Simulation summary

- wurtzite H₄NF: DFT (LDA) (remark: without LO-TO splitting) highest optical phonon frequency at Γ 3058 1/cm [measured: highest zone-centre phonon = 2876 cm⁻¹ (powder, Raman spectroscopy)]
- tetragonal MoSn₂ (space group I4/mmm): DFT-PBEsol (remark: without LO-TO splitting) highest optical phonon frequency at Γ 217 1/cm
- monoclinic CoAuAg₆In₄ (space group Cm): PET-OMat-S (machine-learned potential) (remark: without LO-TO splitting) highest optical phonon frequency at Γ 160 1/cm
- tetragonal LaTiO₂S (space group P4/mmm): MACE-MPA-0 (machine-learned potential) (remark: without LO-TO splitting) highest optical phonon frequency at Γ 380 1/cm
- 6H-cadmium diiodide (space group P3̄m1), under biaxial strain of -3% in the (0001) plane: PET-OMAD-S+D3(BJ) (machine-learned potential) (remark: without LO-TO splitting) highest optical phonon frequency at Γ 164 1/cm
- perovskite magnesium metagermanate (space group Pnma): rigid-ion Morse (force field) (remark: without LO-TO splitting) highest optical phonon frequency at Γ 914 1/cm [measured: MgGeO3 (R-3): highest zone-centre phonon = 719 cm⁻¹ (powder, 293 K, Raman spectroscopy)]
- hexagonal actinium(III) chloride (space group P6₃/m): DFT-r2SCAN (remark: without LO-TO splitting) highest optical phonon frequency at Γ 241 1/cm
- trigonal ordered Sc₀.₅Al₀.₅N (space group P3m1), pressure: 5 GPa: DFT-PBEsol (remark: without LO-TO splitting) highest optical phonon frequency at Γ 669 1/cm
- rhombohedral ordered PbSe₀.₅Te₀.₅ (space group R3̄m): PET-MAD-S 1.6 (machine-learned potential) (remark: without LO-TO splitting) highest optical phonon frequency at Γ 120 1/cm
- YAlO3 (space group R-3c): MACE-MPA-0 (machine-learned potential) (remark: without LO-TO splitting) highest optical phonon frequency at Γ 748 1/cm
- In5P4As (space group I-4): DFT-r2SCAN (remark: without LO-TO splitting) highest optical phonon frequency at Γ 338 1/cm
- Ga₂SeTe₂, free-standing 2D crystal: CHGNet 0.3.0 (machine-learned potential) (remark: without LO-TO splitting) highest optical phonon frequency at Γ 212 1/cm
- SrNi5 (space group P6/mmm): PET-OMat-S (machine-learned potential) (remark: without LO-TO splitting) highest optical phonon frequency at Γ 277 1/cm
- tetragonal HfNbGe₂O₈ (space group P4̄m2): MACE-MPA-0 (machine-learned potential) (remark: without LO-TO splitting) highest optical phonon frequency at Γ 703 1/cm
- orthorhombic In₂NAs (space group Pmn2₁): DFT-PBE (remark: without LO-TO splitting) highest optical phonon frequency at Γ 454 1/cm
- hexagonal gadolinium sesquioxide, -4.5% uniaxial deformation along [11̄00]: SevenNet-0 (machine-learned potential) (remark: without LO-TO splitting) highest optical phonon frequency at Γ 465 1/cm [measured: unstrained Gd2O3 (Ia-3): highest zone-centre phonon = 569 cm⁻¹ (powder, Raman)]
- orthorhombic lithium metatantalate (space group Amm2): DFT-PBE (remark: without LO-TO splitting) highest optical phonon frequency at Γ 679 1/cm
- cubic tantalum(IV) carbide: DFT-PBEsol (remark: without LO-TO splitting) highest optical phonon frequency at Γ 562 1/cm
- trigonal ordered WS₀.₅Se₁.₅ (space group P3m1), under biaxial strain of +1.5% in the (0001) plane: PBE+D3(BJ) (remark: without LO-TO splitting) highest optical phonon frequency at Γ 406 1/cm
- trigonal C₅Si (space group P3m1), under biaxial strain of +1.5% in the (0001) plane: DFT-PBEsol (remark: without LO-TO splitting) highest optical phonon frequency at Γ 1227 1/cm
- orthorhombic AlCu (space group Pmmn), under biaxial strain of +1.2% in the (010) plane: PET-MAD-S 1.6 (machine-learned potential) (remark: without LO-TO splitting) highest optical phonon frequency at Γ 331 1/cm
- Ga2BAs3 (space group P3m1), -1% biaxial strain in the (0001) plane: MACE-MPA-0 (machine-learned potential) (remark: without LO-TO splitting) highest optical phonon frequency at Γ 416 1/cm
- fluorite-type CoSi2 (space group Fm-3m), +1.6% biaxial strain in the (001) plane: DFT-PBEsol (remark: without LO-TO splitting) highest optical phonon frequency at Γ 359 1/cm
- Hf2ZrNb2N5 (space group R3m): PET-OMAD-S (machine-learned potential) (remark: without LO-TO splitting) highest optical phonon frequency at Γ 570 1/cm
- trigonal ordered Si₀.₅Ge₀.₅ (space group P3m1), under biaxial strain of +3.6% in the (0001) plane: GFN1-xTB (tight binding) (remark: without LO-TO splitting) highest optical phonon frequency at Γ 362 1/cm [measured: Si0.5Ge0.5 (diamond-type random alloy, Fd-3m): highest zone-centre phonon = 490 cm⁻¹ (film, 300 K, Raman scattering)]
- tetragonal InGa₂P₂As (space group I4̄m2): DFT-PBEsol (remark: without LO-TO splitting) highest optical phonon frequency at Γ 347 1/cm
- hcp cobalt metal (space group P6₃/mmc): revPBE (remark: without LO-TO splitting) highest optical phonon frequency at Γ 216 1/cm
- CuAu-I ordered In₀.₅Ga₀.₅As: rSCAN (remark: without LO-TO splitting) highest optical phonon frequency at Γ 248 1/cm
- orthorhombic KLaHf₂O₆ (space group Pmm2): SevenNet-0 (machine-learned potential) (remark: without LO-TO splitting) highest optical phonon frequency at Γ 748 1/cm
- orthorhombic ordered Sn₀.₁₂₅Si₀.₈₇₅ (space group Amm2): GFN1-xTB (tight binding) (remark: without LO-TO splitting) highest optical phonon frequency at Γ 459 1/cm
- wurtzite aluminium arsenide, under biaxial strain of -3% in the (101̄0) plane, other dimensions fixed: AM05 (remark: without LO-TO splitting) highest optical phonon frequency at Γ 388 1/cm [measured: unstrained AlAs (zinc blende, F-43m): highest zone-centre phonon = 363 cm⁻¹ (Raman)]
- hexagonal trititanium aluminide (space group P6₃/mmc), under biaxial strain of -0.75% in the (0001) plane: EAM (force field) (remark: without LO-TO splitting) highest optical phonon frequency at Γ 387 1/cm